First-principles data

We ran PBEsol on MnFe3 (I4/mmm) (remark: doubtful) and found that its cell parameter a is 3.431 Å, its c is 6.992 Å, its density is 8.977 g/cm^3, its avg. NN distance r$_{NN}$ is 2.426 Å and its min. internuclear distance is 2.426 Å. We ran r2SCAN on LaNiGa$_{3}$ (I4mm) and found that its cell parameter a is 4.286 Å and its c is 10.20 Å. When a gallium-for-platinum substitution ($\mathrm{Ga_{Pt}}$) (site 3 of 4) in TiPt$_{4}$Pd$_{3}$Si$_{8}$ (Pm) (1/8 substitution) is calculated with r2SCAN, the cell parameter a is 5.572 Å, the lattice parameter b is 3.527 Å, the c is 12.35 Å, the ⟨d⟩ from the doped site to its 10 NNs is 2.723 Å and the per-atom volume change ΔV/V$_{0}$ is 0.473 %. We ran r2SCAN on a tantalum-for-copper substitution ($\mathrm{Ta_{Cu}}$) in Cu$_{3}$Sn (P6$_{3}$/mmc) (1/18 substitution) and found that its cell parameter a is 5.571 Å, its c is 4.300 Å, its ⟨d⟩ from the doped site to its 12 NNs is 2.761 Å and its per-atom volume change ΔV/V$_{0}$ is 2.987 %. When Ga substituting for Al (next to 2 Al, 4 B and 8 Ru) in Ru4Al3B2 (P4/mmm) (1 in 12) is calculated with r2SCAN, the cell parameter a is 8.487 Å, the c is 2.928 Å, the ⟨d⟩ from the doped site to its 14 NNs is 2.588 Å and the per-atom volume change ΔV/V$_{0}$ is 0.066 %. We ran r2SCAN on SrInAlGe$_{2}$ (P3m1) and found that its cell parameter a is 4.373 Å and its c is 7.555 Å. When NdRh2B2C (I4/mmm) is calculated with PBEsol, the cell parameter a is 3.793 Å, the c is 10.24 Å, the density is 8.647 g/cm^3, the avg. NN distance r$_{NN}$ is 1.921 Å and the min. internuclear distance is 1.498 Å. We ran r2SCAN on Na4BaAs2 (R-3m) and found that its cell parameter a is 4.996 Å and its c is 26.20 Å. We ran r2SCAN on an iridium-for-ruthenium substitution ($\mathrm{Ir_{Ru}}$) in CaRuBN (P4/nmm) (x_Ir = 25%) and found that its cell parameter a is 3.609 Å, its c is 7.976 Å, its ⟨d⟩ from the doped site to its 8 NNs is 2.416 Å and its per-atom volume change ΔV/V$_{0}$ is 0.568 %. We ran r2SCAN on a selenium-for-indium substitution ($\mathrm{Se_{In}}$) in InVO$_{4}$-V (1/8 substitution) and found that its cell parameter a is 4.712 Å, its lattice parameter b is 5.709 Å, its c is 4.974 Å, its ⟨d⟩ from the doped site to its 6 NNs is 2.195 Å and its per-atom volume change ΔV/V$_{0}$ is 1.515 %. When a gold-for-cobalt substitution ($\mathrm{Au_{Co}}$) (next to 8 Co and 4 Ni) in Co$_{5}$Ni$_{4}$ (I4/mmm) (1/15 substitution) is calculated with PBEsol, the cell parameter a is 7.404 Å, the c is 3.494 Å, the ⟨d⟩ from the doped site to its 12 NNs is 2.532 Å and the per-atom volume change ΔV/V$_{0}$ is 2.559 %. When V substituting for W in Mg3WN4 (Pmn21) (1 in 4) is calculated with r2SCAN, the cell parameter a is 6.728 Å, the lattice parameter b is 5.818 Å, the c is 5.203 Å, the ⟨d⟩ from the doped site to its 4 NNs is 1.810 Å and the per-atom volume change ΔV/V$_{0}$ is -0.890 %. We ran r2SCAN on In2PSb (P-1) and found that its cell parameter a is 4.023 Å, its lattice parameter b is 7.859 Å and its c is 10.66 Å. We ran rVV10 on a carbon-for-sulfur substitution ($\mathrm{C_{S}}$) (4-fold site) in Bi$_{2}$OS$_{2}$ (P4/nmm) (x_C = 12.5%) and found that its cell parameter a is 3.972 Å, its c is 14.16 Å and its per-atom volume change ΔV/V$_{0}$ is -1.819 %. When a silver-for-copper substitution ($\mathrm{Ag_{Cu}}$) (site 2 of 2) in wurtzite-kesterite Cu$_{2}$ZnSiS$_{4}$ (1/8 substitution) is calculated with r2SCAN, the cell parameter a is 6.155 Å, the lattice parameter b is 6.420 Å, the c is 9.616 Å, the ⟨d⟩ from the doped site to its 4 NNs is 2.485 Å and the per-atom volume change ΔV/V$_{0}$ is 1.908 %. We ran r2SCAN on WMo$_{8}$ (I4/mmm) and found that its cell parameter a is 9.459 Å and its c is 3.153 Å. When In substituting for Ca (site 3 of 3) in Ca3Gd4O9 (R3) (1 in 6) is calculated with PBEsol, the cell parameter a is 5.803 Å, the c is 25.36 Å, the ⟨d⟩ from the doped site to its 3 NNs is 2.204 Å and the per-atom volume change ΔV/V$_{0}$ is 0.438 %. When Ba$_{2}$OsHO$_{6}$ (Cm) is calculated with r2SCAN (remark: not the ground state), the cell parameter a is 8.006 Å, the lattice parameter b is 9.055 Å and the c is 5.479 Å. When K2CeCu2S4 (No. 12) is calculated with r2SCAN, the cell parameter a is 14.40 Å, the lattice parameter b is 3.967 Å, the c is 7.542 Å, the density is 3.886 g/cm^3, the avg. NN distance r$_{NN}$ is 2.572 Å and the angle β between the conventional lattice vectors a and c is 110.1 deg. As measured, it has a = 14.32, b = 3.961, c = 7.496 Å (on the paper's own axes). When Cu4ZnAl3 (Pmma) is calculated with r2SCAN, the cell parameter a is 8.406 Å, the lattice parameter b is 5.586 Å and the c is 4.369 Å. We ran r2SCAN on a cadmium-for-gallium substitution ($\mathrm{Cd_{Ga}}$) in SrCuGa$_{2}$Al (I-4m2) (1/10 substitution) and found that its cell parameter a is 4.295 Å, its c is 10.89 Å, its ⟨d⟩ from the doped site to its 5 NNs is 2.767 Å and its per-atom volume change ΔV/V$_{0}$ is 1.976 %. When Li substituting for Ag in Pt6AgSn (P4/mmm) (1 in 4) is calculated with r2SCAN, the cell parameter a is 4.006 Å, the c is 7.878 Å, the ⟨d⟩ from the doped site to its 12 NNs is 2.767 Å and the per-atom volume change ΔV/V$_{0}$ is -0.970 %. When Mg3Au2Zn (P4/mmm) is calculated with r2SCAN, the cell parameter a is 3.317 Å and the c is 9.512 Å. We ran r2SCAN on a tin-for-cobalt substitution ($\mathrm{Sn_{Co}}$) (12-fold site) in Co$_{2}$Al$_{5}$ (P6$_{3}$/mmc) (1/8 substitution) and found that its cell parameter a is 7.791 Å, its c is 7.614 Å, its ⟨d⟩ from the doped site to its 12 NNs is 2.784 Å and its per-atom volume change ΔV/V$_{0}$ is 5.867 %.